Computed values

crystal, symmetry, system, method, cell volume per atom [Å^3/atom], experimental value
V5Cu4Ga4, I4/m, -, PBE, 14, -
Hf3ZrO8, P4/mmm, -, MACE-MPA-0 (machine-learned potential), 11, -
Zr2TiPtSi4, Pm, -1% biaxial strain in the (001) plane, PET-MAD-S 1.6 (machine-learned potential), 17, -
chromium dioxide, #62, FM state, PBEsol, 10, CrO2 (P42/mnm): volume = 9.50 Å³/atom (diffraction)
In2GaSb3, #44, uniaxially strained by +0.8% along [010], PET-MAD-S 1.6 (machine-learned potential), 33, -
Sb5AlP6, #6, -, PBE, 23, -
ThPt3, Pm-3m, -, r2SCAN, 19, -
FeSi-type ruthenium monosilicide, -, +1% (001) biaxial strain, PET-MAD-S 1.6 (machine-learned potential), 13, -
8H-silicon carbide, -, -, PET-OMAD-S (machine-learned potential), 10, "volume = 10.34 Å³/atom (8-layer polytype, diffraction)"
LuBiAl2O6, #123, P = 10 GPa, PBE, 10, -
MgLaScO4, #107, P = 2 GPa, PBEsol, 12, -
Ti2Ni3C4, #194, -, PBE, 10, -